First-principles data

Within SevenNet-0+D3(BJ) (machine-learned potential), tetragonal zinc tin oxide ZnSnO₂ [#99] (remark: doubtful: it relaxed to a cell whose proportions differ from the given one's by over 8%) is found to have a volume per atom of 15.1 Å3/atom.
Within DFT (LDA), a freestanding sheet of BiSb₃Se₃Te₃ (in-plane uniaxial ε = +3%, ⊥ shortest lattice translation, other dimensions kept constant) is found to have a theoretical band gap of 0.56 eV.
Sc2InN3 [C2/m] was studied in PET-MAD-S 1.6 (machine-learned potential), where its E_f equals -1.45 eV atom⁻¹.
cubic Ru-Co-Al compound RuCoAl₂ [#225] was studied in PET-MAD-S 1.6 (machine-learned potential), where its volume per atom equals 12.3 Å3/atom.
PbTe [Pm-3m] was studied in DFT-PBEsol (remark: doubtful: it includes the strain energy of another functional's geometry), where its E_f equals -0.17 eV atom⁻¹. Experiment gives PbTe (Fm-3m) a formation enthalpy of -69.1 kJ/mol.
Within DFT (LDA), trigonal WNbS₃Se [#156] ((0001) in-plane biaxial strain of +1%) is found to have a DOS near E_F (about ±0.2 eV) of 0.466 states/eV per atom.
BaClI [F-43m] was studied in DFT-PBEsol, where its density ρ equals 4.199 g cm⁻³, its nearest-neighbor distance averaged over all atoms equals 3.376 angstrom, its lattice parameter along the a axis equals 7.797 angstrom and its average Ba-site bond length (8 nearest neighbors) equals 3.376 angstrom. Experimentally, BaClI (Pnma) has a density of 4.6 g/cm³ (Eu-doped).
trigonal ReSnS₂Se₂ [#156] (uniaxially strained by -3% along [11-20], zero transverse strain) was studied in PBE+D3(BJ), where its theoretical band gap equals 0.00 eV.
CaF2-type nickel disilicide (uniaxial strain ∥ [001]: -1.5%) was studied in RPBE, where its volume per atom equals 13.6 Å3/atom. Experimentally, unstrained NiSi2 (Fm-3m) has a volume of 13.17 Å³/atom (diffraction).
Within PBE0@PBE, Cd2Ta2O7 [Fd-3m] is found to have a theoretical lowest direct band-gap energy E_dir of 4.670 eV.
Within PET-MAD-S 1.6 (machine-learned potential), monoclinic ordered W₀.₅Mo₀.₅P₁.₅Sb₀.₅ [#8] is found to have a volume per atom of 16.5 Å3/atom.
Within DFT-PBE, trigonal cadmium cobalt oxide CdCo₂O₃ [#156] (remark: not the ground state) is found to have a theoretical band gap of 0.00 eV.